First-principles data

According to EAM (force field), Pd (Fm-3m) has a Hill shear modulus of 49.38 GPa, a Hill-averaged Young's modulus of 136.6 GPa, a C11 of 232.8 GPa, a C12 of 175.7 GPa, a C44 of 71.29 GPa and a Voigt-Reuss-Hill Poisson ratio ν_VRH of 0.383. Experimentally, it has a shear modulus of 43.5 GPa (fcc), a Young's modulus of 124 GPa (fcc), a C11 of 227.1 GPa (single crystal, 300 K), a C12 of 176 GPa (cubic, single crystal, 298 K, adiabatic), a C44 of 71.7 GPa (fcc, 298 K) and a Poisson's ratio of 0.39 (296 K, annealed). According to DFT-PBEsol, rocksalt barium oxide (at p = 1.5 GPa) has a Hill shear modulus of 38.85 GPa, a Hill-averaged Young's modulus of 101.1 GPa, a C11 of 150.2 GPa, a C12 of 52.45 GPa and a C44 of 33.31 GPa. When BaO (Fm-3m) at ambient pressure is measured, the shear modulus is 36.7 GPa, the C11 is 125.7 GPa (single crystal, 293 K, ultrasonic), the C12 is 50 GPa (experimental value quoted from Madelung's handbook) and the C44 is 34 GPa (single crystal, single-crystal ultrasonics). According to DFT-PBEsol, CsCl-type cesium bromide (Pm-3m, no. 221) has a Hill shear modulus of 9.50 GPa, a Hill-averaged Young's modulus of 23.76 GPa, a C11 of 31.23 GPa, a C12 of 8.17 GPa and a C44 of 8.35 GPa. In the lab, it shows a shear modulus of 8.8 GPa (cubic, polycrystal, 293 K), a Young's modulus of 22.2 GPa (polycrystal, 300 K, Hill average computed from single-crystal elastic constants), a C11 of 30.7 GPa (CsCl type, single crystal, 298 K), a C12 of 8.07 GPa (CsCl type, single crystal, 298 K, adiabatic) and a C44 of 7.5 GPa (CsCl structure, single crystal, 298 K, adiabatic, ultrasonic). At the PET-OMAD-S (machine-learned potential) level, germanium (at p = 4.5 GPa) shows a Hill shear modulus of 40.55 GPa, a Hill-averaged Young's modulus of 104.8 GPa, a C11 of 122.1 GPa, a C12 of 65.10 GPa, a C44 of 51.37 GPa and a Voigt-Reuss-Hill Poisson ratio ν_VRH of 0.292. Measurements on Ge (Fd-3m) at ambient pressure find a shear modulus of 54.8 GPa, a Young's modulus of 138 GPa, a C11 of 128.35 GPa (single crystal, 298 K) and a C12 of 48.3 GPa (single crystal, 300 K). Measurements on Ge (diamond cubic, Fd-3m) at ambient pressure find a Poisson's ratio of 0.278 (125 to 375 K). Measurements on Ge (diamond structure, Fd-3m) at ambient pressure find a C44 of 67.1 GPa. According to DFT (LDA), Cs2ICl (P4/mmm) has a Hill shear modulus of 11.18 GPa, a Hill-averaged Young's modulus of 28.11 GPa, a Voigt-Reuss-Hill Poisson ratio ν_VRH of 0.257, a longitudinal wave speed c_L in a polycrystal of 2.693 km/s, a polycrystalline shear wave velocity of 1.540 km/s and a Debye temperature Θ_D from the average sound velocity of 151.9 K. According to DFT-PBEsol, L12 Pt3Zn has a Hill shear modulus of 82.73 GPa, a Hill-averaged Young's modulus of 223.3 GPa, a C11 of 317.7 GPa, a C12 of 212.7 GPa, a C44 of 112.2 GPa and a Voigt-Reuss-Hill Poisson ratio ν_VRH of 0.350. At the DFT (LDA) level, sodium yttrium sulfide (R-3m, no. 166) shows a Hill shear modulus of 34.75 GPa, a Hill-averaged Young's modulus of 85.80 GPa, a C11 of 120.5 GPa, a C12 of 31.95 GPa and a C13 of 29.48 GPa. At the DFT-PBEsol level, zinc selenide shows a Hill shear modulus of 29.07 GPa, a Hill-averaged Young's modulus of 75.97 GPa, a C11 of 89.88 GPa, a C12 of 53.30 GPa, a C44 of 39.66 GPa and a Voigt-Reuss-Hill Poisson ratio ν_VRH of 0.307. As measured, it has a shear modulus of 29.1 GPa, a Young's modulus of 70.3 GPa (polycrystal, CVD), a C11 of 85.9 GPa (295 K, ultrasonic pulse echo), a C12 of 50.2 GPa (cubic, single crystal, 298 K), a C44 of 44.1 GPa (298 K) and a Poisson's ratio of 0.28 (zinc blende). According to DFT-PBEsol, sodium telluride (Fm-3m, no. 225) has a Hill shear modulus of 11.34 GPa, a Hill-averaged Young's modulus of 28.65 GPa, a C11 of 34.27 GPa, a C12 of 13.18 GPa and a C44 of 11.90 GPa. At the DFT-PBEsol level, gallium arsenide shows a Hill shear modulus of 42.95 GPa, a Hill-averaged Young's modulus of 106.8 GPa, a C11 of 109.1 GPa, a C12 of 49.46 GPa, a C44 of 54.83 GPa and a Voigt-Reuss-Hill Poisson ratio ν_VRH of 0.243. In experiments on it, the shear modulus is 46.6 GPa, the Young's modulus is 119 GPa (single crystal), the C11 is 120 GPa (zincblende), the C12 is 53.2 GPa, the C44 is 59 GPa (zincblende) and the Poisson's ratio is 0.29 (sphalerite). According to PET-OMat-S (machine-learned potential), Al6P5N (P31m) has a Hill shear modulus of 50.17 GPa, a Hill-averaged Young's modulus of 127.4 GPa, a highest Γ-point phonon frequency of the simulation cell of 576.4 cm⁻¹, an energy of mixing ΔE_mix (reference states: AlN and AlP, both in space group P63mc) of 79.20 meV/atom, a Voigt-Reuss-Hill Poisson ratio ν_VRH of 0.270 and a Vickers hardness H_V from an empirical formula of 7.575 GPa. According to PET-MAD-S 1.6 (machine-learned potential), Na3VSe4 (I-43m) has a Hill shear modulus of 6.67 GPa, a Hill-averaged Young's modulus of 18.46 GPa, a C11 of 47.82 GPa, a C12 of 15.70 GPa, a C44 of 3.35 GPa and a Voigt-Reuss-Hill Poisson ratio ν_VRH of 0.384. According to GFN1-xTB (tight binding), B3N2P (I-4m2, no. 119) has a Hill shear modulus of 231.2 GPa, a Hill-averaged Young's modulus of 542.7 GPa, a C11 of 621.3 GPa, a C12 of 54.89 GPa and a C13 of 151.3 GPa. At the PET-OMat-S (machine-learned potential) level, GeCoSi (F-43m, no. 216) shows a Hill shear modulus of 53.80 GPa, a Hill-averaged Young's modulus of 143.8 GPa, a C11 of 209.1 GPa, a C12 of 115.4 GPa, a C44 of 58.97 GPa and a Voigt-Reuss-Hill Poisson ratio ν_VRH of 0.337. At the DFT-PBE level, Cs3KF4 (Pm-3m) shows a Hill shear modulus of 10.50 GPa, a Hill-averaged Young's modulus of 27.24 GPa, a highest Γ-point phonon frequency of the simulation cell of 150.4 cm⁻¹, a Voigt-Reuss-Hill Poisson ratio ν_VRH of 0.297, a longitudinal wave speed c_L in a polycrystal of 3.016 km/s and a polycrystalline shear wave velocity of 1.622 km/s. At the DFT-PBEsol level, beta-cristobalite silica (I-42d, no. 122) shows a Hill shear modulus of 29.11 GPa, a Hill-averaged Young's modulus of 61.52 GPa, a C11 of 82.97 GPa, a C12 of -39.29 GPa and a C13 of 14.13 GPa. Measurements on SiO2 (P3121) find a shear modulus of 44.3 GPa (295 K, Voigt-Reuss-Hill average of measured elastic constants). Measurements on SiO2 (amorphous, fused quartz) find a Young's modulus of 73.1 GPa.